- BiGaTeO6 [P312]: DFT (r2SCAN) elongation of the equilibrium shape 1, flatness of the equilibrium shape 1.17, share of the equilibrium shape on its main form of face 42 %, mean surface energy of the equilibrium shape 0.91 J/m², formation energy of a 5 nm particle -1.394 eV per atom, sphericity of the equilibrium shape 0.932
- Li$_{3}$UO$_{4}$ [No. 139]: DFT (r2SCAN) formation energy -2.81 eV per atom
- LuAlO3 [Pnma], (120) surface: DFT (r2SCAN) surface energy 1.91 J/m²
- Sc$_{2}$RuRh [No. 225]: r²SCAN+rVV10 density 7.53 g/cm³, energy above competing phases -4 meV/atom, cohesive energy 6.08 eV/atom, states at Fermi level 0.46 per eV per atom
- BiIn$_2$Pr [P4/mmm, #123]: DFT (r2SCAN) volume 28.1 Å³ per atom
- SrAu$_{2}$GeSe$_{4}$ [No. 20]: r²SCAN+rVV10 volume 25.5 Å³ per atom
- Mg$_{6}$FeO$_{8}$ [No. 225]: DFT (r2SCAN) volume 9.8 Å³ per atom
- Cu$_{2}$Mg$_{11}$O$_{13}$ [No. 12]: DFT (r2SCAN) density 4.13 g/cm³, cohesive energy 5.06 eV/atom
- NbIr [No. 51], (100) surface: DFT (r2SCAN) adsorption energy of whole H2O in r2SCAN -0.97 eV
- BiGa$_{7}$Se$_{20}$ [No. 8]: rev-vdW-DF2 volume 25.9 Å³ per atom
- TiO(SO$_{4}$) [No. 62], (100) surface: r²SCAN+rVV10 surface energy 0.58 J/m²
- ScHf$_{3}$N$_{4}$ [No. 221], dilute C solute: DFT (r2SCAN) heat of solution of C on N's site -2.27 eV, heat of solution of C on N's site at saturation -0.15 eV, change of volume by one atom of C on N's site 2.2 Å³
- CsCl-type CsI [No. 221], no spin: DFT (r2SCAN) density 4.40 g/cm³, cohesive energy 2.75 eV/atom [experiment: CsI (CsCl structure, Pm-3m): density 4.525 g/cm³; CsI (Pm-3m): cohesive energy 534 kJ/mol (heats of formation)]
- YS$_{2}$ [No. 14], (101) surface: DFT (r2SCAN) surface energy 0.73 J/m²
- delafossite AgInO$_{2}$ [No. 166]: hybrid DFT (HSE06) volume 14.8 Å³ per atom [experiment: volume 14.63 Å³/atom (diffraction)]
- PdAu$_{2}$Te$_{6}$ [No. 162], (11-20) surface: optB86b-vdW work function 4.78 eV
- GaAlP$_{2}$ [No. 115], (100) surface: HSE06, as a correction to r²SCAN+rVV10 ionisation energy by HSE06 5.96 eV, electron affinity by HSE06 3.73 eV
- Fe$_{5}$Ni$_{3}$ [No. 65]: DFT (r2SCAN) formation energy -0.04 eV per atom
- Pb2WO5 [C2/m]: r²SCAN+U volume 17.6 Å³ per atom
- TiFeSi [No. 62]: DFT (r2SCAN) shear modulus 98 GPa, Young's modulus 245 GPa
- Sr$_{8}$Pd$_{23}$NbO$_{32}$ [No. 44]: DFT (r2SCAN) bulk modulus 168 GPa
- MgGa$_{2}$O$_{4}$ [No. 91]: DFT (r2SCAN) net magnetic moment 0.00 μB per atom
- Cd3BeS4 [I-42m]: QSGW with the vertex band gap by QSGW with the vertex 3.29 eV, least direct gap by QSGW with the vertex 3.29 eV
- Nb$_{2}$Se [No. 129]: optB86b-vdW volume 18.9 Å³ per atom [experiment: Nb2Se (C2/m): volume 18.51 Å³/atom (diffraction)]